Calculations on LuGeTeO6 in P312 with r2SCAN yield a volume of 12.2 Å3/atom.
With r2SCAN, we obtain for a freestanding sheet of OsReO6 (isotropic in-plane strain of +1.6%) a net magnetization of 0.15 μB/atom.
Calculations on monoclinic Hf2TiPd2Ni2Sb4 in Pm with r2SCAN yield a minimum distance from Sb to its nearest neighbors of 2.527 Å and a longest Sb bond length in the first coordination shell of 3.081 Å.
With HSE06+D3, we obtain for monoclinic C4H9N5 in C2/c ((001) biaxial strain, ε = -0.5%) a volume of 8.5 Å3/atom. As measured, unstrained C4H9N5 (C2/c) has a volume of 8.69 Å³/atom (150 K, diffraction).
With MACE-MPA-0 (machine-learned potential), we obtain for monoclinic Sc6GeC in P2/m a lowest optical phonon frequency at Γ (imaginary shown as negative) of 40.15 cm⁻¹.
Calculations on hexagonal Hf2RuAl3 in P63/mmc with PBEsol yield an elastic stiffness c33 of 285.6 GPa, an elastic stiffness c44 of 110.0 GPa, a Hill-averaged Poisson ratio of 0.246, an isotropic aggregate VP of 5.532 km/s, a polycrystalline shear wave velocity of 3.209 km/s and a Debye temperature from elastic wave velocities of 416.8 K.
Calculations on trigonal RbCoGaF6 in P312 with MACE-MPA-0 (machine-learned potential) yield a volume of 17.4 Å3/atom.
Calculations on rhombohedral Zr2WTi2C5 in R3m (R3m atomic arrangement with 12% mixed pairs) with PBEsol yield a B0 of 274 GPa.
Calculations on rhombohedral W3Ti2Si2C7 in R3m with r2SCAN yield a unit cell dimension a of 3.198 Å, a unit-cell edge length c of 57.99 Å, a mass density of 7.636 g/cm^3, a mean nearest-neighbour distance of 1.967 Å, a minimum distance from W to its nearest neighbors of 1.983 Å and a longest W bond length in the first coordination shell of 2.088 Å.
Calculations on hexagonal CaAu3Ni2 in P6/mmm with SevenNet-0 (machine-learned potential) yield a Hill-averaged shear modulus GH of 42.66 GPa, a polycrystalline Young's modulus (Hill) of 115.5 GPa, an elastic stiffness c11 of 181.9 GPa, an elastic stiffness c12 of 96.10 GPa, an elastic stiffness c13 of 99.50 GPa and an elastic stiffness c33 of 242.2 GPa.
Calculations on orthorhombic RbSbH6 in Pmmm (at 2.5 GPa) with rVV10 yield a volume of 14.0 Å3/atom.
Calculations on tetragonal ordered AlAs0.75Sb0.25 in I-42m with vdW-DF3-opt2 yield a ΔHf of -0.40 eV/atom.
Calculations on tetragonal MgRh4CoGa2 in P4/mmm with PBEsol yield a volume of 13.4 Å3/atom.
Calculations on trigonal Sr3RuFe2S9 in P-3m1 with PBEsol yield a ΔHf of -0.83 eV/atom.
With PET-OMat-S (machine-learned potential), we obtain for Pd4GeSi in P4/mmm a Hill-averaged shear modulus GH of 40.62 GPa, a polycrystalline Young's modulus (Hill) of 111.1 GPa, an elastic stiffness c11 of 182.6 GPa, an elastic stiffness c12 of 128.1 GPa, an elastic stiffness c13 of 120.6 GPa and an elastic stiffness c33 of 163.0 GPa.
Calculations on CrB-type NbB (uniaxial strain ∥ [100]: -2%) with PBEsol+DMFT yield a computed energy band gap of 0.00 eV. Experimentally, unstrained NbB (Cmcm) has a band gap of 0 eV (a metal, no gap).
Calculations on orthorhombic Fe14AlSn in Cmmm with WC yield an average DOS within approximately ±0.4 eV of the Fermi level of 0.997 states/eV per atom, a degree of spin polarisation around EF of 2.01 % and a largest local spin magnetic moment μ_spin of 2.246 Bohr magnetons.
Calculations on tetragonal In3CuO in P4/mbm with r²SCAN+D3(BJ) yield a volume of 18.9 Å3/atom.
With PBEsol, we obtain for monoclinic NiPd3Te6 in Cm (in the unit cell of Pd3PtTe6) a mean nearest-neighbour distance of 2.644 Å and a Ni-site bond length averaged over the 6 nearest neighbours of 2.563 Å.
Calculations on cubic ScCu2Zn in Fm-3m with PET-MAD-S 1.6 (machine-learned potential) yield a volume of 14.3 Å3/atom.
Calculations on hexagonal LaGe in P63/mmc (relaxed from the NiAs structure type) with BEEF-vdW yield an average DOS within approximately ±0.2 eV of the Fermi level of 1.290 states/eV per atom.
Calculations on tetragonal Ti2Ag in I4/mmm (uniaxial strain ∥ [100]: +0.75%) with PBEsol yield an average DOS within approximately ±0.2 eV of the Fermi level of 0.691 states/eV per atom, an average electron speed at the Fermi level of 3.299 10⁵ m/s, an energy relative to the unstrained structure of 0.070 meV per atom and a longitudinal stress in uniaxial tension (+) or compression (−) of 0.680 GPa.
With PBEsol, we obtain for tetragonal ScRhGaAl4 in P4/mmm a lowest optical phonon frequency at Γ (imaginary shown as negative) of 131.4 cm⁻¹.
Calculations on hexagonal InPbSb in P63mc ((0001) biaxial strain, ε = +3%) with PET-OMAD-S (machine-learned potential) yield an energy relative to the unstrained structure of 6.647 meV per atom and a mean in-plane stress (negative in compression) of 1.162 GPa.